Computed values

TASK predicts that Al2CaPo4 in I422, #97 has an electron effective mass of 0.30 m0.
HSE predicts that V5Se2S2 in C2/m (+3.6% biaxial strain in the (001) plane) has a calculated E_gap of 0.00 eV.
HSE predicts that BiTh in Imma, #74 (remark: doubtful: it includes the strain energy of another functional's geometry) has a ΔE_f of -0.41 eV/atom.
PET-MAD-S 1.6 (machine-learned potential) predicts that Ga6PAs5 in R3, #146 has a V/N of 22.4 Å³/atom.
PET-OMAD-S (machine-learned potential) predicts that ZnRb2S2 in Ibam, #72 has a K_0 of 25 GPa.
HSE predicts that GeSc4Se7 in P-3m1 (+2.25% uniaxial strain along [11-20], other dimensions held) has a calculated E_gap of 1.73 eV.
GGA-PBEsol gives Al4Ti2Y in I4/mmm, #139 a ΔE_f of -0.43 eV/atom.
RPA@r²SCAN predicts that tantalum dioxide in I41/amd, #141 has a total energy with respect to the rutile-type structure of 26.66 meV atom⁻¹.
HSE predicts that TaPd6Zn in P4/mmm has a lowest optical phonon frequency at Γ (imaginary shown as negative) of 99.82 cm⁻¹.
r²SCAN gives Ta2Zr2C3 in C2/m, #12 (shear strain of +4.5% between the [001] and [010] directions) a mean distance to the closest neighbouring atom of 2.191 Å, a shortest Ta–neighbor distance in the first coordination shell of 2.145 Å and a d_max from Ta to its first coordination shell of 2.204 Å.
r²SCAN+D3(BJ) gives TiSeS4 in P2/m, #10 (-3.6% equibiaxial strain in (100)) a median energy of optical excitations of 2.582 eV, an E(ε) − E(0) of 31.45 meV atom⁻¹ and an average in-plane normal stress (+ tensile, − compressive) of -7.146 GPa.
HSE06+D3 predicts that C4H12Br4FeP in F-43m, #216 (+2% biaxial strain in (001), no Poisson relaxation) has a total magnetic moment per atom of 0.23 μB per atom.
r²SCAN+SOC predicts that Ce2Ru2Al2C in C2/m has a total magnetic moment per atom of 0.22 μB per atom.
r²SCAN predicts that La4Zn4Mg3In in Pm has a ΔE_f of -0.32 eV/atom.
r²SCAN gives NbAlLu2O7 in Cm, #8 (+1.6% equibiaxial strain in (001)) a d_max from Al to its first coordination shell of 1.809 Å and an ε_zz (z normal to the (001) plane) of -1.745 %.
GGA-PBEsol predicts that TiNiCo2 in P4/mmm has a V/N of 11.1 Å³/atom.
HSE03 predicts that Y2TaNbSn2 in P-4m2 has a calculated E_gap of 0.00 eV.
r²SCAN predicts that Al7Ti3 in C2/m, #12 (-1.2% equibiaxial strain in (001)) has a density of states within about 0.2 eV of the Fermi energy of 0.442 states/eV per atom, an E(ε) − E(0) of 3.946 meV atom⁻¹ and an average in-plane normal stress (+ tensile, − compressive) of -3.214 GPa.
GGA-PBEsol gives RbCoS2 in R-3m (remark: without LO-TO splitting) an ω_max(Γ) of 344 cm⁻¹.
optB88-vdW gives HfGa2 in Cmcm a calculated E_gap of 0.00 eV.
When CH6BF4N3 (R3m) at ambient pressure is measured, the optical gap is 6.42 eV (UV transmission cut-off edge). HISS gives CH6BF4N3 in R3m, #160 (under an applied pressure of 1 GPa) a calculated E_g (direct) of 8.296 eV.
GGA-PBEsol gives CuBaTe2 in P4/nmm, #129 a C33 of 67.88 GPa, a C44 of 13.22 GPa, a Poisson's ratio (Hill) of 0.323, a polycrystalline P-wave velocity of 3.121 km/s, a v_t (polycrystal) of 1.597 km/s and a Debye temperature from elastic wave velocities of 172.6 K.
GGA-PBEsol gives NiRhRu4 in P3m1, #156 (under an applied pressure of 5 GPa) a V/N of 12.8 Å³/atom.
rVV10 gives C18H4F4N4Te4 in P-1 a hole eff. mass (directional harmonic avg.) of 1.926 m0, a Voigt–Reuss–Hill shear modulus of 6.36 GPa, a polycrystalline Young's modulus (Hill) of 16.76 GPa and a Poisson's ratio (Hill) of 0.318.
rev-vdW-DF2 predicts that Nb3WS7Te in Pm, #6 (-2.4% equibiaxial strain in (001)) has a density of states within about 0.4 eV of the Fermi energy of 0.654 states/eV per atom, an E(ε) − E(0) of 16.65 meV atom⁻¹ and an average in-plane normal stress (+ tensile, − compressive) of -5.131 GPa.
DFT-LDA gives Mg3Au4Al in I4/mmm a calculated E_gap of 0.00 eV.
r²SCAN+D3(BJ) gives C9H9NO2 in P-1, #2 (+2.4% equibiaxial strain in (001)) an E(ε) − E(0) of 0.729 meV atom⁻¹ and an average in-plane normal stress (+ tensile, − compressive) of 0.489 GPa.
PBEsol+DMFT gives Pd8PtCo2 in C2/m, #12 (in the Co2PtNi8 lattice) a largest local d moment surviving at long times in the paramagnet of 1.299 μ_B, a largest instantaneous d-electron local moment of 1.758 μ_B and a quasiparticle mass enhancement of 2.189.
r²SCAN predicts that Co5Mn2 in R-3m, #166 has a ΔE_f of 0.08 eV/atom.
SevenNet-l3i5 (machine-learned potential) predicts that Cd6S2SeTe3 in P3m1, #156 (uniaxial [0001] strain of +1%) has a V/N of 31.9 Å³/atom.
DFT-LDA gives montroydite (mercuric oxide) (-1.6% equibiaxial strain in (010)) (remark: doubtful: it relaxed to a cell whose proportions differ from the given one's by over 8%) a hole eff. mass (directional harmonic avg.) of 0.712 m0, an E(ε) − E(0) of 4.976 meV atom⁻¹ and an average in-plane normal stress (+ tensile, − compressive) of -3.685 GPa.
LAK predicts that BiScPb2O6 in Fm-3m, #225 (in the Ba2ScBiO6 lattice) has an electron effective mass of 0.48 m0.